DFT results

At the hybrid DFT (HSE06) level, HfIr2Si2 in I4/mmm shows a mean atomic volume of 15 A^3/atom.

At the SCAN level, Si in Ia-3 shows a mean atomic volume of 18 A^3/atom. When it is measured, the volume is 18.26 Å³/atom (diffraction).

According to MACE-MPA-0 (machine-learned potential), Lu₂Sc₃In₂N₇ in R3m has a mean atomic volume of 12 A^3/atom.

According to DFT (r2SCAN), Sr₂CdO₃ in P3̄m1 has a mean atomic volume of 16 A^3/atom.

According to hybrid DFT (HSE06), InAlGa₂P₄ in Pmm2 has a mean atomic volume of 22 A^3/atom.

At the DFT (r2SCAN) level, SrCo2In2 in I4/mmm shows a mean atomic volume of 21 A^3/atom.

At the DFT (LDA) level, Ga₅P₄Sb in R3m shows a mean atomic volume of 21 A^3/atom.

At the PET-OMAD-S (machine-learned potential) level, BaIrZnIn in R3m shows a mean atomic volume of 25 A^3/atom.